First-principles data

## ordered Cd0.75Zn0.25S0.75Te0.25 [P3m1], +3% biaxial strain in the (0001) plane, other dimensions held
PET-OMat-S (machine-learned potential) results
E_strained − E_unstrained: 14.23 meV/atom
mean in-plane normal stress in the tension-positive convention: 2.660 GPa

## CdI2-type SnSe2
PET-MAD-S 1.6+D3(BJ) (machine-learned potential) results
V/N: 26.1 Å3/atom
lab value: volume = 25.64 Å³/atom (diffraction)

## Co2AuCu [P4/mmm]
r²SCAN-L results
magnetic moment per atom: 0.89 Bohr magnetons per atom

## Rb2SCl6 [Fm-3m], +1% uniaxial strain along [111]
DFT-PBEsol results
lowest optical phonon frequency at Γ (imaginary shown as negative): 50.62 1/cm
average high-frequency dielectric constant: 3.711
polarization-averaged long-wavelength refractive index: 1.926
signed birefringence (n_ε − n_ω): -0.012

## Sc2HfMn [P4/mmm]
r²SCAN+SOC results
magnetic moment per atom: 0.72 Bohr magnetons per atom

## YSeF [C2/m]
r²SCAN+D3(BJ)-ATM results
average high-frequency dielectric constant: 5.035
polarization-averaged long-wavelength refractive index: 2.244

## La2PdZn [Amm2]
DFT-PBEsol results
electronic density of states near the Fermi level (within about 0.2 eV): 1.103 states/eV per atom
mean Fermi speed: 2.320 10⁵ m/s
Voigt–Reuss–Hill shear modulus: 10.61 GPa
modulus of elasticity (Hill average): 29.85 GPa
Drude plasma energy ħω_p averaged over directions: 2.657 eV
product of resistivity and electron mean free path, averaged over directions: 18.79 10⁻¹⁶ Ω m²

## GaAl4PN4 [P1]
DFT-r2SCAN results
ρ_calc: 3.618 g/cm^3
mean nearest-neighbour (NN) spacing: 1.949 angstrom
unit-cell parameter a: 4.632 angstrom
length of lattice vector b: 5.602 angstrom
length of lattice vector c: 5.621 angstrom
average distance from P to its 4 nearest neighbors: 2.261 angstrom

## RbY2TlSe4 [P-6m2]
DFT-r2SCAN results
lowest optical phonon frequency at Γ (imaginary shown as negative): 36.51 1/cm
κ_l,avg (300 K): 1.586 W/mK
phonon thermal conductivity κ_ph in the plane normal to c at 300 K: 2.032 W/mK
lattice thermal conductivity parallel to c (300 K): 0.694 W/mK
isotropic average of the lattice thermal conductivity tensor at 300 K in the absence of isotopic disorder: 1.598 W/mK

## AuAg4In [P3m1]
DFT-r2SCAN results
electron-phonon resistivity at 300 K: 6.3 uOhm cm

## PbSbTe3 [P2_1/m]
r²SCAN+rVV10 results
E_f: -0.19 eV atom⁻¹

## RbAu [Fm-3m]
DFT-r2SCAN results
V/N: 42.2 Å3/atom
lab value: RbAu (Pm-3m): volume = 34.64 Å³/atom (diffraction)